Calculated properties

## tetragonal beryllium difluoride in I4/mcm, no. 140
HSE06 results
computed band gap E$_{g}$: 10.53 eV

## rhombohedral CuFeF$_{6}$ in R-3, no. 148
HSE06 results
computed minimum direct band gap: 3.28 eV
calculated density: 3.84 g/cm3

## rhombohedral IrP$_{3}$H$_{6}$ in R32, no. 155
HSE06 results
computed band gap E$_{g}$: 3.35 eV

## trigonal SrLuInBr$_{6}$ in P-31c, no. 163
PBE results
calculated density: 4.01 g/cm3
E$_{compound}$ − E$_{competing}$ phases: 2 meV/atom
cohesive energy: 3.51 eV/atom

## tetragonal BaRuH$_{8}$ in I-4m2, no. 119
r2SCAN results
E$_{f}$: -0.33 eV/atom

## tetragonal YFe$_{4}$Rh$_{2}$ in P4$_{2}$/mnm, no. 136
r2SCAN results
maximum atomic magnetic moment μ$_{max}$: 3.04 Bohr magnetons
μ_0M_s: 1.34 T
spin polarization ratio at the Fermi energy (absolute value): 41 %
ferromagnetic stabilization energy relative to the lowest competing magnetic order: 11.2 meV per magnetic atom

## trigonal Ni$_{3}$Cl$_{8}$ in P-3m1, no. 164
r2SCAN results
maximum atomic magnetic moment μ$_{max}$: 1.72 Bohr magnetons
μ_0M_s: 0.00 T

## claudetite (As2O3) in P21/c
DD-r2SCANH with spin-orbit coupling results
computed band gap E$_{g}$: 6.13 eV
observed: band gap = 4.0 eV (monoclinic)

## Lu2ZrO4(SeO4) in I-42m
r2SCAN results
E$_{f}$: -2.77 eV/atom

## rhombohedral Li$_{5}$ON in R-3m, no. 166, start: r²SCAN
GW (G0W0 from r2SCAN) results
computed band gap E$_{g}$: 4.05 eV

## PbPtO2 in Imma, #74
HSE06 results
E$_{f}$: -0.78 eV/atom

## NaMn2CuP2 in P4/nmm
r2SCAN results
total magnetic moment per atom: 0.00 Bohr magnetons per atom

## monoclinic Hf(AsO$_{4}$)Cl in C2/m, no. 12
r2SCAN results
E$_{f}$: -2.26 eV/atom

## 21R-carborundum in R3m, no. 160
PBE results
calculated density: 3.17 g/cm3
cohesive energy: 6.41 eV/atom
observed: SiC (phase not stated): density = 3160 kg/m³ (293 K, high purity), cohesive energy = 295 kcal/mol

## tetragonal NaAgC$_{2}$ in P4/mmm, no. 123
HSEsol results
E$_{f}$: 0.48 eV/atom

## LiCaYMg in F-43m
PBE results
calculated density: 2.31 g/cm3
E$_{compound}$ − E$_{competing}$ phases: 83 meV/atom
cohesive energy: 2.28 eV/atom
density of states at the Fermi level: 1.00 per eV per atom

## tetragonal strontium iron arsenide in I4/mmm, no. 139
r2SCAN+rVV10 results
volume per atom: 19.6 Å3/atom
observed: volume = 19.04 Å³/atom (diffraction)

## tetragonal BaZn$_{2}$SnSb in P4/nmm, no. 129
r2SCAN results
E$_{f}$: -0.52 eV/atom

## monoclinic Ba$_{2}$BC$_{2}$N$_{2}$(CN) in Cm, no. 8
r2SCAN results
E$_{f}$: -0.43 eV/atom

## tetragonal VFe$_{3}$N in P4/mmm, no. 123
r2SCAN results
computed band gap E$_{g}$: 0.00 eV

## Ti2ON in R-3m
PBE results
total magnetic moment per atom: 0.00 Bohr magnetons per atom

## trigonal AgLuTe$_{2}$ in P3m1, no. 156
HSE06 results
total magnetic moment per atom: 0.00 Bohr magnetons per atom

## Ce2PtIn8 in P4/mmm
PBE results
E$_{f}$: -0.45 eV/atom

## L12 trinickel aluminide
BEEF-vdW results
volume per atom: 11.5 Å3/atom